Computed values

[HSE06@PBE] In2Ga3AlN6 [Pm], -1.5% biaxial strain in the (001) plane: computed Eg = 1.60 eV
[rev-vdW-DF2] VMoSe4 [P-6m2, hexagonal], -2.25% (0001) biaxial strain, out-of-plane dimension fixed: computed Eg = 0.00 eV
[HSE06@PBE] cubic perovskite PbCsF3, (001) biaxial strain, ε = +0.75%: computed Eg = 3.70 eV
[PBE0] AgBiS2 [R-3m]: computed Eg = 1.53 eV; vs lab value: AgBiS2 (alloy, Fm-3m): band gap 0.98 eV (295 K, UV-Vis-NIR absorption)
[DFT (r2SCAN)] Ti4V3N7 [C2/m], +2% uniaxial strain along [100], other dimensions held: computed Eg = 0.00 eV
[GW (G₀W₀@PBE)] TaBiBa2O6 [R-3, rhombohedral], -3% (0001) biaxial strain, out-of-plane dimension fixed: computed Eg = 3.36 eV; vs lab value: TaBiBa2O6 (R-3): band gap 3.2 eV (film, 40 nm, optical absorption)
[DFT (r2SCAN)] Mo2WTaP4 [Pmm2, orthorhombic]: computed Eg = 0.00 eV
[optB88-vdW] Ti3HfO8 [Cmmm, orthorhombic], (100) biaxial strain, ε = -1.5%: computed Eg = 1.95 eV
[optB88-vdW] InGaBSb3 [Cm], +1% uniaxial strain along [010]: computed Eg = 0.00 eV
[PBE+U] 2H-AgCoO2 [P63/mmc]: computed Eg = 1.32 eV
[DFT (PBEsol)] Mn2CdSiO6 [P-3m1, trigonal] (remark: not the ground state): computed Eg = 0.00 eV
[HSE06@PBE] Ga5InN6 [P31m, trigonal], (10-10) biaxial strain, ε = -2%: computed Eg = 2.72 eV
[rev-vdW-DF2] PbSe [Cmcm]: computed Eg = 0.73 eV; vs lab value: PbSe (cubic, Fm-3m): band gap 0.27 eV (300 K)
[RPBE] rock-salt ZnO, +1.6% (001) biaxial strain, out-of-plane dimension fixed: computed Eg = 1.02 eV; vs lab value: unstrained ZnO (wurtzite, P63mc): band gap 3.37 eV
[revTPSS] LaMg2SbO6 [R-3, rhombohedral]: computed Eg = 3.62 eV
[HSEsol] PtMo2Se2Te4 [P3m1, trigonal]: computed Eg = 0.00 eV
[HSE03] nitratine (NaNO3) [R-3c, rhombohedral], (0001) biaxial strain, ε = -2%: computed Eg = 4.65 eV
[DFT (PBE)] Ga3AlO6 [R3], +2% biaxial strain in the (0001) plane: computed Eg = 2.69 eV; vs lab value: Al0.5Ga1.5O3 (alloy, monoclinic beta, C2/m): band gap 5.15 eV (film, XPS energy loss onset)
[rVV10] TiPbO3 [Amm2, orthorhombic]: computed Eg = 1.92 eV
[optB88-vdW] NbHfPb2O6 [P4/mmm, tetragonal], +1.5% (001) biaxial strain, out-of-plane dimension fixed: computed Eg = 0.00 eV
[DFT (LDA)] Sn2TiS6 [P-3m1, trigonal], (0001) biaxial strain, ε = -2.4%: computed Eg = 0.20 eV
[DFT (PBE)] MoNbS3Se, 2D form, uniaxially strained by -0.75% along a shortest lattice vector: computed Eg = 0.00 eV
[DFT (PBE)] L10 FeNi, +3% (110) biaxial strain, out-of-plane dimension fixed: computed Eg = 0.00 eV
[HSE06@PBE] ZnSr2S3 [Pnma, orthorhombic]: computed Eg = 3.49 eV
[DFT (r2SCAN)] Ta2NbTi2C5 [R3m, rhombohedral], under 4.5 GPa pressure: computed Eg = 0.00 eV
[DFT (PBEsol)] SnZnO2 [Pm, monoclinic]: computed Eg = 0.69 eV
[HSE06@PBE] SnGeO4 [I-4m2], +2.4% uniaxial strain along [001]: computed Eg = 2.50 eV
[WC] WS2, 2D form: computed Eg = 1.92 eV
[r²SCAN0] InScN2 [P4/mmm, tetragonal], under uniaxial strain of +0.5% in the [110] direction: computed Eg = 2.54 eV
[HSE06@PBE] AlInZn2O5 [P63/mmc, hexagonal]: computed Eg = 3.47 eV
[DFT (LDA)] Ga3P2As [P3m1, trigonal], constrained to the Al3P2As lattice: computed Eg = 1.12 eV
[DFT (LDA)] Zr4HfO10 [I4/m, tetragonal], +1.5% (001) biaxial strain, out-of-plane dimension fixed: computed Eg = 3.03 eV